Simulation summary

## PdGe (Cmcm)
PBEsol results
C33: 223.8 GPa
C44: 70.59 GPa
VRH Poisson's ratio: 0.404
polycrystalline longitudinal sound velocity: 4.518 km s⁻¹
transverse acoustic velocity vT in polycrystalline form: 1.817 km s⁻¹
Debye temperature from elastic wave velocities: 240.3 K
experiment: PdGe (orthorhombic MnP-type, Pnma): Debye temperature 299 K (ceramic, calorimetric, low-temperature specific heat fit below 6 K)

## YMoN2 (R-3m)
PBEsol results
average DOS within approximately ±0.2 eV of the Fermi level: 0.399 states/eV per atom
mean carrier speed at the Fermi energy: 4.223 10⁵ m/s

## Ti8Ru3Cu5 (P4mm)
r2SCAN results
lattice constant a: 4.422 angstrom
unit cell dimension c: 11.76 angstrom
density ρ: 7.251 g/cm^3
average nearest-neighbor distance ⟨dNN⟩: 2.577 angstrom

## Ca4Sn2S3O5 (Pm), (001)-plane biaxial strain: -1%
WC results
computed Eg: 0.7 eV

## CaF2 (Fm-3m), (110)-plane biaxial strain: +3%
MACE-MPA-0 (machine-learned potential) results
volume: 15 Å³/atom
experiment: unstrained CaF2 (Fm-3m): volume 13.59 Å³/atom (diffraction)

## AsTlF6 (R-3)
r2SCAN results
remark: doubtful
orientationally averaged effective hole mass (harmonic average): 1.606 mₑ

## alpha-Fe2O3, [11-20], [0001] shear strain component = +2.25%
r2SCAN results
average nearest-neighbor distance ⟨dNN⟩: 1.962 angstrom
minimum first-shell distance around Fe: 1.959 angstrom
longest Fe–neighbour distance in the first coordination sphere: 2.153 angstrom

## Cr5Re2 (I4/mmm)
PET-OMat-S (machine-learned potential) results
remark: without LO-TO splitting
highest optical phonon frequency at Γ: 313 cm-1

## Ru6Ga5Sn (Cmmm)
PET-OMat-S (machine-learned potential) results
G_VRH: 76.49 GPa
E_Hill: 202.5 GPa
VRH Poisson's ratio: 0.324
polycrystalline longitudinal sound velocity: 5.339 km s⁻¹
transverse acoustic velocity vT in polycrystalline form: 2.726 km s⁻¹
Debye temperature from elastic wave velocities: 373.4 K

## V2W2Mo3 (C2/m)
r2SCAN results
volume: 15 Å³/atom

## AlGaTe2 (P4/nmm), (001)-plane biaxial strain: -1%
PBEsol results
remark: doubtful: the k-mesh, or the interpolation on it, may be too coarse
average DOS within approximately ±0.2 eV of the Fermi level: 0.428 states/eV per atom

## Mg2GdAg (I4/mmm), at 3 GPa
PBEsol+U results
average DOS within approximately ±0.4 eV of the Fermi level: 0.449 states/eV per atom
largest single-site spin moment (m_max): 7.053 Bohr magnetons

## PbGeSi (P-3m1)
HSEsol+SOC results
remark: doubtful
average DOS within approximately ±0.2 eV of the Fermi level: 0.407 states/eV per atom

## BaTiSe3 (P63/mmc)
PBEsol results
volume: 25 Å³/atom

## Sc5Rh4Pd (P4/mmm), using the Sc5Co4Pd cell parameters
r2SCAN results
average DOS within approximately ±0.2 eV of the Fermi level: 0.404 states/eV per atom

## Al2Si2P3Br3, freestanding sheet
HSE06 results
computed Eg: 3.3 eV

## MnC18N5H16O4 (P-1)
GW (G0W0 from r2SCAN) results
computed Eg: 3.3 eV

## Ni5PbAs (P4/mmm)
HISS results
computed Eg: 0.0 eV

## Ta2HfGe3C6 (P3m1)
HISS results
average DOS within approximately ±0.4 eV of the Fermi level: 0.235 states/eV per atom

## Mg2SnS4 (I-42m)
HSE06 results
computed Eg: 3.7 eV
experiment: Mg2SnS4 (orthorhombic, Pnma): band gap 2.05 eV (approximate)

## MgAu5Ag2 (I4/mmm), -1.5% biaxial strain in the (100) plane
PBEsol results
average DOS within approximately ±0.2 eV of the Fermi level: 0.288 states/eV per atom
strain energy: 2.476 meV atom⁻¹
mean biaxial stress (tension positive): -1.789 GPa

## La3AuN3 (P4/mmm), +1.5% uniaxial strain parallel to [100]
HSE06 results
average DOS within approximately ±0.2 eV of the Fermi level: 0.223 states/eV per atom
strain energy: 2.027 meV atom⁻¹
longitudinal stress in uniaxial tension (+) or compression (−): 2.418 GPa

## Ag2Sb2MnSe6 (C2/m), using the Ag2Sb2MnS6 cell parameters
PBEsol results
polycrystalline longitudinal sound velocity: 4.184 km s⁻¹
transverse acoustic velocity vT in polycrystalline form: 1.905 km s⁻¹
Debye temperature from elastic wave velocities: 235.0 K

## CaMgPH (R-3m), (0001)-plane biaxial strain: +2%
HSE06 results
computed Eg: 2.1 eV

## FePt8 (I4/mmm)
r2SCAN results
volume: 15 Å³/atom

## Hf3PO (Cmcm)
PBEsol results
bulk modulus K: 184 GPa

## Cr2HfZr2S8 (C2/m)
r2SCAN results
remark: doubtful
volume: 21 Å³/atom

## NaLiZnS2 (P3m1)
TASK results
orientationally averaged effective hole mass (harmonic average): 0.963 mₑ

## Pt2AgAuGa4 (Pm), +2% biaxial (010) strain at constant perpendicular cell length
PBEsol results
average DOS within approximately ±0.2 eV of the Fermi level: 0.269 states/eV per atom
mean biaxial stress (tension positive): 5.181 GPa

## Pd5Cu3 (I4mm)
r2SCAN+D3(BJ)-ATM results
average DOS within approximately ±0.2 eV of the Fermi level: 0.866 states/eV per atom

## CuAg4 (Immm)
SevenNet-l3i5 (machine-learned potential) results
bulk modulus K: 98 GPa

## Mg3Lu4Al (P4/mmm), (001)-plane biaxial strain: -1.2%
r2SCAN results
lattice constant a: 3.603 angstrom
unit cell dimension c: 14.97 angstrom
density ρ: 6.834 g/cm^3
average nearest-neighbor distance ⟨dNN⟩: 3.144 angstrom
minimum first-shell distance around Mg: 3.186 angstrom
longest Mg–neighbour distance in the first coordination sphere: 3.855 angstrom